Calculated properties

| compound | symmetry | case | functional | remark | result | lab value |
|---|---|---|---|---|---|---|
| TiCu3 | Pm-3m | - | mBEEF | - | average volume per atom 13.0 Å³/atom | - |
| C12H8O4S4 | C2221 | +1.2% biaxial strain in the (001) plane | TASK | - | theoretical smallest valence-to-conduction band gap at the same k-point 2.147 eV | - |
| C14H12N2S4 | P-1 | - | HSE06+D3(BJ) | doubtful: it includes the strain energy of another functional's geometry | ΔH_f 0.02 eV per atom | - |
| MnNi2PtW2 | P4mm | - | PET-OMat-S (machine-learned potential) | not the ground state | Hill shear modulus 68.90 GPa; Young's modulus (Voigt–Reuss–Hill average) 153.1 GPa; C11 254.7 GPa; C12 -16.59 GPa; C13 8.48 GPa; C33 111.9 GPa | - |
| Ta3WAs4 | Pm | - | r2SCAN meta-GGA | - | average volume per atom 17.5 Å³/atom | - |
| Si2Sn3Y2 | C2/m | - | HSE06 hybrid DFT | - | bulk elastic modulus 61 GPa | - |
| Cs2GeMg | Cmcm | - | SOGGA | - | Θ_D (elastic) 120.5 K | - |
| Rh4Sc2SnZn | R-3m | - | HSE06 hybrid DFT | - | average volume per atom 15.5 Å³/atom | - |
| CoNi2 | P-3m1 | - | LDA (VWN) | - | net magnetization 0.95 μB/atom | - |
| Hf4Pt4InGaSb2 | I-4 | - | PET-OMat-S (machine-learned potential) | - | ΔH_f -0.93 eV per atom | - |
| La3RhSe2 | I4/mmm | - | AM05 | - | density of electronic states g(E) within roughly 0.2 eV on either side of the Fermi level 0.810 states/eV per atom | - |
| Ba2S2Te2Zr | I4/mmm | +3% uniaxial strain along [001] | LAK | - | theoretical band gap 0.47 eV | - |
| SnMo3S2Se6 | P3m1 | - | r²SCAN+D3(BJ) | - | average volume per atom 20.9 Å³/atom | - |
| CuGaP2Se6 | P-31c | - | r²SCAN+D3(BJ) | - | m_e* 0.20 m₀ | - |
| ordered PbS0.5Se0.5 | Pmn21 | - | revTPSS | doubtful: it includes the strain energy of another functional's geometry | ΔH_f -0.54 eV per atom | - |
| Br2I4Rb2V | I4/mmm | - | PBEsol+SOC | - | maximum local spin moment 1.174 Bohr magnetons; maximum absolute m_orb over all atomic sites 0.030 Bohr magnetons | - |
| AlCuTi2 | P21/m | - | PET-MAD-S 1.6 (machine-learned potential) | without LO-TO splitting | highest-frequency Γ mode without LO–TO splitting 338 cm⁻¹ | - |
| Mg2Pb2Se5Sn | I4/mmm | at 2 GPa | r2SCAN meta-GGA | - | theoretical band gap 0.33 eV | - |
| NbFe6Ir | P4/mmm | - | OFR2 | - | density of electronic states g(E) within roughly 0.2 eV on either side of the Fermi level 0.698 states/eV per atom; spin polarisation of the electronic states near the Fermi level 2.14 %; maximum local spin moment 2.671 Bohr magnetons | - |
| F6Li2Mo | P312 | -1.5% biaxial strain in the (0001) plane | OFR2 | - | maximum local spin moment 1.664 Bohr magnetons; E_strained − E_unstrained -5.023 meV/atom; average in-plane stress (tensile positive) -1.194 GPa | - |
| WPtCu | I4mm | - | vdW-DF-cx | - | theoretical band gap 0.00 eV | - |
| Ge4NiRu3 | Pm | - | r2SCAN meta-GGA | - | density of electronic states g(E) within roughly 0.2 eV on either side of the Fermi level 0.465 states/eV per atom | - |
| 1T-TiSe2 | P-3m1 | -1.5% uniaxial strain along [1-100] | HSE06+D3(BJ) | - | density of electronic states g(E) within roughly 0.2 eV on either side of the Fermi level 0.112 states/eV per atom | - |
| O6Ta2Zn | C2 | -1.2% biaxial strain in the (001) plane | r2SCAN meta-GGA | - | theoretical band gap 4.50 eV | unstrained O6Ta2Zn (Pbcn): band gap 4.36 eV |
| AsLa4PTe2 | Pmm2 | - | EV93 | - | theoretical band gap 0.00 eV | - |
| C5Sn4W | P3m1 | - | DFT (PBEsol) | - | optical reflectance for 589 nm light 33.04 %; refractive index at a wavelength of 589 nm 3.353; optical constant k at λ = 589 nm 1.040; refractive index at a wavelength of 193 nm 2.139; optical constant k at λ = 193 nm 2.339 | - |
| BaSiZn2 | R3m | - | r2SCAN meta-GGA | - | ΔH_f -0.22 eV per atom | - |
| CrNbO6Sr2 | C2/m | spins alternating (010) planes | mTASK | - | net magnetization 0.00 μB/atom | - |
| hexagonal Li3Sb | - | +2.4% biaxial strain in the (0001) plane | optB88-vdW | - | E_strained − E_unstrained 5.785 meV/atom; average in-plane stress (tensile positive) 1.783 GPa | - |
| Cu4Pd | P42/m | +2.4% biaxial strain in the (001) plane | v2-sregTM | - | density of electronic states g(E) within roughly 0.4 eV on either side of the Fermi level 0.308 states/eV per atom | - |
| Bi3S9Sb2Sc | P3m1 | - | PBE0 | - | theoretical band gap 1.68 eV | - |
| β-Li3O4Ta | - | -1% uniaxial strain along [001] | HSE06 hybrid DFT | - | theoretical smallest valence-to-conduction band gap at the same k-point 6.325 eV; E_strained − E_unstrained 0.498 meV/atom; axial stress under uniaxial loading (tensile positive) -1.835 GPa | unstrained Li3O4Ta (C2/c): smallest direct gap 4.85 eV (diffuse reflectance) |